BiIn₂Se₃I (R3m) / r²SCAN+rVV10 / net magnetic moment μ 0.0 μ_B/atom
strontium orthotitanate (P4/mmm) / r²SCAN / enthalpy of formation -3.3 eV atom⁻¹; vs experiment: Sr2TiO4 (I4/mmm): formation enthalpy -2288 kJ/mol, or -3.387 eV/atom (298 K, Kubaschewski's thermochemical tables)